First-principles data

According to r2SCAN+D3(BJ), Sb8Se9 in R-3m, rhombohedral (-1% (0001) biaxial strain) has a perpendicular strain ε⊥ along the (0001) normal of 1.380 %. According to MACE-MPA-0 (machine-learned potential), WIr2Co in Cmcm, orthorhombic has a formation energy per atom of -0.27 eV/atom. At the DFT (r2SCAN) level, SrMg5 in P6/mmm, hexagonal shows a bulk modulus of 31 GPa. According to hybrid DFT (HSE06), CdHgZn4S6 in P3m1 has a computed electronic band gap of 1.78 eV. According to hybrid DFT (HSE06), Cs2GeCl5Br in I4mm (-1.5% uniaxial strain along [001]) (remark: doubtful) has an orientationally averaged effective hole mass (harmonic average) of 1.687 m₀. At the RPA@r2SCAN level, P2O3 in R3m shows a formation energy per atom of -1.60 eV/atom. Experimentally, P4O6 (P21/m) has a formation enthalpy of -1640.1 kJ/mol (derived using P4O10 formation enthalpy of -2983.1 kJ/mol). According to r2SCAN+D3(BJ), Nb3ReS6Se2 in Imm2, orthorhombic (remark: doubtful: it includes the strain energy of another functional's geometry) has a formation energy per atom of -1.06 eV/atom. At the r2SCAN-L level, SrZnBiSb in I4/mmm, tetragonal shows a computed electronic band gap of 0.00 eV. At the PET-OMat-S+D3(BJ) (machine-learned potential) level, InSeBr in P21/m shows a lowest Γ-point phonon frequency excluding acoustic modes (imaginary reported as negative) of 43.63 cm^-1. At the hybrid DFT (HSE06) level, CdSiN2 in I-42d, tetragonal (+1.2% (001) biaxial strain) shows a perpendicular strain ε⊥ along the (001) normal of -1.657 %. According to DFT-PBEsol, Li2CrBr4 in C2/m (+0.8% biaxial strain in the (010) plane) has an atomic volume of 23.0 Å^3/atom. At the TM level, Pt2NiAl3 in Ibam, orthorhombic (remark: doubtful: it includes the strain energy of another functional's geometry) shows an energy relative to the P-4m2 ordering of 11.72 meV atom⁻¹. According to r2SCAN+D3(BJ), TeAsBr in P3m1, trigonal (constrained to the TeAsI lattice) (remark: doubtful: two programs disagree under rev-vdW-DF2) has an average electron effective mass of 0.24 m₀. At the hybrid DFT (HSE06) level, rock-salt YSe in Fm-3m shows an average DOS within approximately ±0.2 eV of the Fermi level of 0.448 states/eV per atom and a mean magnitude of the group velocity on the Fermi surface of 9.394 10⁵ m/s. According to DFT (r2SCAN), Ag7Pb3 in C2/m, monoclinic (at p = 10 GPa) has a length of lattice vector a of 15.31 Å, a b-axis lattice constant of 4.164 Å, a cell parameter along the c axis of 6.016 Å, a density ρ of 12.21 g/cm3, a mean nearest-neighbour (NN) spacing of 2.912 Å and a shortest bond length from Ag to its first coordination sphere of 2.904 Å. At the rev-vdW-DF2 level, Mo2SnSe6 in Cm, monoclinic (-0.8% (001) biaxial strain) shows an average DOS within approximately ±0.2 eV of the Fermi level of 0.328 states/eV per atom, a strain-induced change in total energy of 1.009 meV atom⁻¹ and a mean in-plane normal stress in the tension-positive convention of -0.703 GPa. According to OFR2, V2CrFe in Fm-3m (on the lattice of V2MoFe) has an average DOS within approximately ±0.2 eV of the Fermi level of 0.441 states/eV per atom and a maximum local spin moment of 0.032 Bohr magnetons. According to RPA@r2SCAN, Sr2GeO4 in I4/mmm has a formation energy per atom of -2.73 eV/atom. At the DFT (r2SCAN) level, K2FeSe2 in Ibam, orthorhombic shows a length of lattice vector a of 7.064 Å, a b-axis lattice constant of 13.23 Å, a cell parameter along the c axis of 6.199 Å, a density ρ of 3.347 g/cm3 and a mean nearest-neighbour (NN) spacing of 2.806 Å. At the PBEsol+SOC level, B2 CoFe (uniaxial strain ε = +0.8% along [001]) shows a magnetic moment of 2.24 Bohr magnetons per atom. When unstrained CoFe (Pm-3m) is measured, the saturation moment per atom is 2.42 μB (ordered alloy). According to DFT (r2SCAN), Na2BaSrB2O6 in Cm, monoclinic has an atomic volume of 12.9 Å^3/atom. According to BEEF-vdW, Co2NiAl in Fm-3m, cubic (uniaxial strain ε = +1.6% along [111]) has an atomic volume of 11.6 Å^3/atom. According to PET-OMAD-S+D3(BJ) (machine-learned potential), InAl4N4As in I-4, tetragonal has a lowest Γ-point phonon frequency excluding acoustic modes (imaginary reported as negative) of 144.2 cm^-1. According to PET-OMAD-S (machine-learned potential), Cr3WB4 in Pc, monoclinic (+1.2% (001) biaxial strain) has an atomic volume of 8.9 Å^3/atom. At the r2SCAN+rVV10 level, Sc3CoAg2 in Cmmm, orthorhombic shows a formation energy per atom of -0.25 eV/atom. According to GFN1-xTB (tight binding), NiSi2 in Fm-3m, cubic (-0.75% (001) biaxial strain) has an atomic volume of 15.0 Å^3/atom. In experiments on unstrained NiSi2 (Fm-3m), the volume is 13.17 Å³/atom (diffraction). At the DD-RSH-CAM level, C8H2I4O4 in C2/m, monoclinic (at p = 4.5 GPa) shows a computed minimum direct band gap of 3.394 eV. According to r2SCAN+D3(BJ), NbMoS4 in P2/m has a computed electronic band gap of 0.00 eV. According to HSEsol, β-oxygen (O) (+2% (0001) biaxial strain) has a maximum local spin moment of 0.830 Bohr magnetons. At the PET-OMat-S (machine-learned potential) level, Pt2Ge2TeSe in P21, monoclinic shows an atomic volume of 20.2 Å^3/atom. At the PET-OMat-S+D3(BJ) (machine-learned potential) level, CuAgHgSiS4 in I-4, tetragonal shows a formation energy per atom of -0.43 eV/atom. At the rVV10 level, PtSe in R-3m, rhombohedral shows an average DOS within approximately ±0.2 eV of the Fermi level of 0.582 states/eV per atom, a mean magnitude of the group velocity on the Fermi surface of 6.103 10⁵ m/s, a Hill-averaged shear modulus GH of 25.82 GPa, an E_VRH of 68.60 GPa, an elastic constant C11 of 133.6 GPa and an elastic constant C12 of 66.64 GPa.